Calculated properties

N5Sc4Zr [I4/m, no. 87], biaxial ε_∥ = +1%, (100) plane | HSE06 | volume: 11.6 Å³ per atom
AlCoNa2O4 [P2/m, no. 10] | MACE-MPA-0 (machine-learned potential) | volume: 9.9 Å³ per atom
CHf3Si [Cmcm, no. 63] | PBEsol | volume: 16.1 Å³ per atom
Ba2ZnWO6 [Fm-3m] | r²SCAN | volume: 13.5 Å³ per atom [expt.: volume 13.37 Å³/atom (diffraction)]
Cr3Mo2W6 [C2/m, no. 12] | PET-OMat-S (machine-learned potential) | volume: 15.0 Å³ per atom
AsHgP [R3m, no. 160] | PBEsol | volume: 23.7 Å³ per atom
PtW3 [Pm-3n, no. 223] | TPSS | volume: 15.5 Å³ per atom
L10 CoPt [P4/mmm] | SevenNet-0 (machine-learned potential) | volume: 13.6 Å³ per atom [expt.: volume 13.34 Å³/atom (diffraction)]